DFT results

- MoHf2C3 (space group P63mc), +4.5% uniaxial strain along [11-20]: PET-OMat-S (machine-learned potential) cell volume per atom 14.6 Å3/atom
- tetragonal MgCl2 (magnesium dichloride) (space group P42/mnm), (001) plane strained biaxially by -2%: PBE+D3 cell volume per atom 22.0 Å3/atom; vs experimental value: unstrained MgCl2 (P-3m1): volume 22.68 Å³/atom (diffraction)
- orthorhombic TaMo2ReS8 (space group Pmm2): PET-OMAD-S+D3(BJ) (machine-learned potential) cell volume per atom 16.5 Å3/atom
- GeSb2Te4 (space group R3m), +1.5% uniaxial strain along [1-100]: rev-vdW-DF2 cell volume per atom 31.3 Å3/atom
- InScO3 (space group P63/mmc): LDA cell volume per atom 12.3 Å3/atom
- L21 Co2FeSi: r2SCAN cell volume per atom 11.0 Å3/atom
- cubic SrCaHfAlO6 (space group F-43m), (001) plane strained biaxially by -3%: MACE-MPA-0 (machine-learned potential) cell volume per atom 11.9 Å3/atom
- monoclinic Ni3Sn2Bi2 (space group Cm), under uniaxial strain of +2% in the [100] direction: PBE cell volume per atom 20.6 Å3/atom
- magnesium aluminum oxide spinel: PBEsol cell volume per atom 9.5 Å3/atom; vs experimental value: volume 9.45 Å³/atom (diffraction)
- WSSe (space group P-3m1), -2% biaxial strain in the (0001) plane: GFN1-xTB (tight binding) cell volume per atom 17.3 Å3/atom
- orthorhombic Ba2CdAs2 (space group Cmc21): PBEsol cell volume per atom 31.4 Å3/atom; vs experimental value: volume 32.18 Å³/atom (150 K, diffraction)
- trigonal BaPb2Bi2 (space group P-3m1): PBE cell volume per atom 41.7 Å3/atom
- tetragonal CaSrHf2O6 (space group P4/mmm): PBEsol cell volume per atom 13.5 Å3/atom
- monoclinic Sc5In2N7 (space group C2/m), (010) plane strained biaxially by +1.6%: SevenNet-0 (machine-learned potential) cell volume per atom 12.1 Å3/atom
- trigonal InGaNAs (space group P3m1): PBEsol cell volume per atom 18.8 Å3/atom
- KSbO3 (space group Pnma), -2.4% biaxial strain in the (100) plane: PBEsol cell volume per atom 12.2 Å3/atom; vs experimental value: unstrained KSbO3 (R-3): volume 15.11 Å³/atom (diffraction)
- hcp Cu (space group P63/mmc), +2.25% biaxial strain in the (10-10) plane: MEAM (force field) cell volume per atom 12.1 Å3/atom; vs experimental value: unstrained Cu (Fm-3m): volume 11.81 Å³/atom (diffraction)
- B2NP (space group R3m): PET-OMAD-S (machine-learned potential) cell volume per atom 8.7 Å3/atom
- rhombohedral Al2Ga3N3Sb2 (space group R3m): LDA cell volume per atom 16.5 Å3/atom
- trigonal CdZnTe2 (space group P3m1): revPBE cell volume per atom 34.4 Å3/atom
- orthorhombic TiGeSi2O8 (space group Immm): rigid-ion Morse (force field) cell volume per atom 9.1 Å3/atom
- orthorhombic Mg5Cd3Te8 (space group P222): WC cell volume per atom 33.6 Å3/atom
- orthorhombic Ag3Cu3Sn2 (space group Pmm2), at 10 gigapascals: AM05 cell volume per atom 15.2 Å3/atom
- triclinic NiNbO3 (space group P1): PBE+U cell volume per atom 11.4 Å3/atom